With MACE-MPA-0 (machine-learned potential), we obtain for rhombohedral CdZn4S4Te (R3m, rhombohedral) a lowest ω_opt(Γ) (< 0 if imaginary) of 30.55 cm^-1.
With PBEsol, we obtain for rhombohedral In2Te (R-3m, rhombohedral) (under an applied pressure of 6 GPa) a lowest ω_opt(Γ) (< 0 if imaginary) of 57.44 cm^-1.
With PBEsol, we obtain for anatase TiO2 (I41/amd) (+1.6% biaxial strain in the (001) plane) a lowest ω_opt(Γ) (< 0 if imaginary) of 108.1 cm^-1, a lattice thermal conductivity at 300 K, averaged over x, y and z of 6.830 W/mK, a κL (⊥ c, 300 K) of 8.146 W/mK, a c-axis κ_lat at 300 K of 4.198 W/mK and an average κL at 300 K (isotopically pure) of 6.843 W/mK. When TiO2 (I41/amd) is measured, the thermal conductivity is 13.9 W/(m K) (film, 345 nm, in the basal plane, 295 K, beam-offset time-domain thermoreflectance) and the thermal conductivity is 4.3 W/(m K) (film, 345 nm, along c, 295 K, time-domain thermoreflectance). When TiO2 (anatase, I41/amd) is measured, the thermal conductivity is 5.7 W/(m K) (300 nm polycrystalline sputtered film, through-thickness, electrical conductivity below 3 S/m, pulsed light heating thermoreflectance).
Calculations on monoclinic B4N2AsP (Pm, monoclinic) (under an applied pressure of 3 GPa) with SevenNet-0 (machine-learned potential) (remark: doubtful: it relaxed to a cell whose proportions differ from the given one's by over 8%) yield a lowest ω_opt(Γ) (< 0 if imaginary) of 196.0 cm^-1.
Calculations on tetragonal Ti2Pt2TlSb (I-42d, tetragonal) with r2SCAN yield a lowest ω_opt(Γ) (< 0 if imaginary) of 65.85 cm^-1, a lattice thermal conductivity at 300 K, averaged over x, y and z of 8.291 W/mK, a κL (⊥ c, 300 K) of 8.367 W/mK, a c-axis κ_lat at 300 K of 8.141 W/mK and an average κL at 300 K (isotopically pure) of 8.376 W/mK.
Calculations on D022 VAl3 (uniaxial [100] strain of -0.8%) with PBEsol yield a lowest ω_opt(Γ) (< 0 if imaginary) of 221.7 cm^-1.
With PBEsol, we obtain for tetragonal YZr2N3 (I4/mmm, tetragonal) a lowest ω_opt(Γ) (< 0 if imaginary) of 177.4 cm^-1.
With SevenNet-l3i5 (machine-learned potential), we obtain for rhombohedral Zr2V3Ir (R-3m, rhombohedral) a lowest ω_opt(Γ) (< 0 if imaginary) of 63.12 cm^-1.